* CoPt3O6 (Cmmm), under 4 GPa: SevenNet-0 (machine-learned potential) (remark: not the ground state; without LO-TO splitting) ω_max(Γ) 701 cm⁻¹
* RhBiSe (P2_13), under 10 GPa: PET-OMat-S (machine-learned potential) volume per atom 20.0 A^3/atom
* Ni2AuGa (Fm-3m): LDA (VWN) average DOS within approximately ±0.2 eV of the Fermi level 0.576 states/eV per atom, average electron speed at the Fermi level 5.487 10⁵ m/s
* NaAlSnS4 (I-4): HSE (remark: without LO-TO splitting) ω_max(Γ) 459 cm⁻¹
* Ba2Au (P-3m1): HISS+SOC softest optical mode frequency at q = 0 (negative if unstable) 57.31 cm⁻¹
* CaSnZnSb2 (Cmc21): GGA-PBEsol (remark: without LO-TO splitting) ω_max(Γ) 161 cm⁻¹
* TiTaMoAl (F-43m): r²SCAN polycrystalline longitudinal sound velocity 5.431 km s⁻¹, S-wave velocity of the polycrystalline material 2.626 km s⁻¹, elastic Debye temperature θ_D 346.5 K
* HfNb3C2N2 (P3m1): GGA-PBEsol formation energy per atom -0.75 eV atom⁻¹
* ZnHgTe2 (P3m1): GGA-PBEsol softest optical mode frequency at q = 0 (negative if unstable) 25.96 cm⁻¹, lattice thermal conductivity at room temperature, averaged over x, y and z 2.124 W/(m·K), κ_L perpendicular to c at room temperature 2.318 W/(m·K), directionally averaged lattice thermal conductivity at room temperature without isotope scattering 2.141 W/(m·K)
* TiCo3Zn2 (P4/mmm): PET-OMat-S (machine-learned potential) second-order elastic constant C44 94.24 GPa, Poisson's ratio (Voigt–Reuss–Hill average) 0.306, polycrystalline longitudinal sound velocity 5.598 km s⁻¹, S-wave velocity of the polycrystalline material 2.962 km s⁻¹, elastic Debye temperature θ_D 427.7 K
* Li2MgGeSe2S2 (C2): PET-OMat-S+D3(BJ) (machine-learned potential) Voigt–Reuss–Hill shear modulus 15.74 GPa, isotropic Young's modulus in the Voigt–Reuss–Hill (VRH) scheme 41.78 GPa, maximum zone-centre phonon frequency ω_max of the modelled cell 420.2 cm⁻¹, energy of mixing ΔE_mix (reference states: Li2MgGeS4 and Li2MgGeSe4, both in space group I-4) 4.063 meV/atom, Poisson's ratio (Voigt–Reuss–Hill average) 0.328, polycrystalline longitudinal sound velocity 4.404 km s⁻¹
* Cs2H2FCl3 (Fmm2): ωB97X calculated smallest direct gap 10.45 eV
* In4PAsSb2 (R3m): LDA calculated VBM–CBM gap 0.00 eV
* MgSc2Pd3 (P4/mmm), under 10 GPa: r²SCAN+SOC volume per atom 16.0 A^3/atom
* NbCoMo4 (Cmm2), (001) in-plane biaxial strain of +0.8%: SCAN calculated VBM–CBM gap 0.00 eV
* Cd3GeN (Pm-3m): r²SCAN+SOC average DOS within approximately ±0.2 eV of the Fermi level 0.450 states/eV per atom
* Sn2Si5C (Cmm2): OFR2 formation energy per atom 0.32 eV atom⁻¹
* ordered Sc0.5In0.5N (C2/m): mBEEF (remark: doubtful) average electron effective mass 0.49 m_e
* NbWAl (Imma): MACE-MPA-0 (machine-learned potential) maximum zone-centre phonon frequency ω_max of the modelled cell 402.3 cm⁻¹
* CsGaGeSeS3 (P1): PET-OMat-S+D3(BJ) (machine-learned potential) (remark: without LO-TO splitting) ω_max(Γ) 369 cm⁻¹
* AgScSnO4 (I-4): WC formation energy per atom -1.73 eV atom⁻¹
* Sr2Al3 (Fdd2): optB88-vdW formation energy per atom -0.32 eV atom⁻¹
* CsLiCdO2 (C2/m): HISS+SOC calculated VBM–CBM gap 3.58 eV
* RbKLiRhH6 (P3m1): r²SCAN (remark: doubtful: two programs disagree under PBEsol) extraordinary minus ordinary refractive index 0.057
* SrAu5 (F-43m): r²SCAN direction-averaged ω_p 4.356 eV, orientationally averaged ρλ figure of merit 20.99 10⁻¹⁶ Ω m²
* Ta3TiSi8 (C222): GGA-PBEsol average DOS within approximately ±0.4 eV of the Fermi level 0.314 states/eV per atom, maximum zone-centre phonon frequency ω_max of the modelled cell 423.6 cm⁻¹, energy of mixing ΔE_mix (reference states: TiSi2 and TaSi2, both in space group Fddd) -10.39 meV/atom
* LaYLuF3Br6 (Cm): HSE06+D3(BJ) formation energy per atom -2.97 eV atom⁻¹
* GeC2N4 (Pn-3m): HSE softest optical mode frequency at q = 0 (negative if unstable) -139.9 cm⁻¹
* Ta3Ga4 (Immm): PET-OMAD-S (machine-learned potential) volume per atom 15.9 A^3/atom
* ordered PbZnS1.5Te0.5 (Pm), lattice fixed to that of Pb2Cd2S3Te: HSE (remark: without LO-TO splitting) ω_max(Γ) 277 cm⁻¹
* Na3SbS4 (I-43m): PBEsol+D3(BJ) volume per atom 20.8 A^3/atom; vs experiment: Na3SbS4 (P-421c): volume 23.39 Å³/atom (diffraction)
* BaAu5Zn (I-4m2): GGA-PBEsol softest optical mode frequency at q = 0 (negative if unstable) 24.62 cm⁻¹